| Compound | Symmetry | Case | experiment | Theory | Remark | Result |
|---|---|---|---|---|---|---|
| Zn2Mo3O8 | P63mc | - | volume = 11.00 Å³/atom (18 K, diffraction) | rev-vdW-DF2 | - | volume 11.1 Å³/atom |
| NaCl-type holmium nitride | - | r²SCAN-relaxed geometry | HoN (Fm-3m): smallest direct gap = 1.48 eV (film, optical spectroscopy) | G0W0 from r²SCAN | 4f levels left out | calculated least direct gap 1.35 eV |